DFT results

In experiments on MgSiP2 (I-42d), the band gap is 2.2 eV. At the r2SCAN meta-GGA level, chalcopyrite magnesium silicon phosphide shows a calculated smallest direct gap of 1.617 eV.
According to DFT (PBEsol), ordered Sn0.3Si0.7 in I-4m2, no. 119 (-1% biaxial strain parallel to (001)) has a lowest optical phonon at the zone centre (negative if imaginary) of 26.71 cm⁻¹.